Crystal	Symmetry	System	measured	Functional	Computed band gap [eV]
EuIn4 (100)	C2/m	slab thickness = 11.1 Å	-	HSE06	0.00
BaPb3 (0001)	R-3m	slab thickness = 22.9 Å	bulk BaPb3 (R-3m): band gap 0 eV (a metal, no gap)	HSE12s	0.00
ZrNiAuAl	P-3m1	(10-10) surface, 3.7 Å film	-	HISS+SOC	0.00
TiSiC2 (11-20)	P3m1	slab thickness = 6.5 Å	-	HSE06	1.61
HfNb2VN4	P3m1	(11-20) surface, 5.9 Å film	-	PBEsol+DMFT	0.00
Ti5In (010)	Amm2	slab thickness = 8.8 Å	-	PBEsol	0.00
Ti5In2Bi	I4/mmm	(100) surface, 6.3 Å film	-	HISS	0.00
cubic inverse perovskite Ca3GeO	-	-	Ca3GeO (Imma): band gap 0.8 eV (powder, diffuse reflectance)	HSE06	0.51
Ti2CSb (10-10)	P63/mmc	slab thickness = 8.3 Å	-	HSE06	0.00
Sc2Fe4SiGeC2	Amm2	-	-	r2SCAN	0.00
Ba3SrTa2O9	P-3m1	-	-	vdW-DF-C09	3.42
CsAgSe4 (100)	P212121	slab thickness = 8.6 Å	bulk CsAgSe4 (P212121): band gap 1.63 eV (optical diffuse reflectance)	HSE06	0.90
ZnCdAc4O8	Cmmm	-	-	HSE06	2.17
Ba2SrCaSe3S	Pm	-	-	r2SCAN	2.38
MgIn2P2 (10-10)	P63/mmc	slab thickness = 6.8 Å	-	HSE06	0.00
Rb2PdPtO4 (010)	Amm2	slab thickness = 12.1 Å	-	HSE06	0.00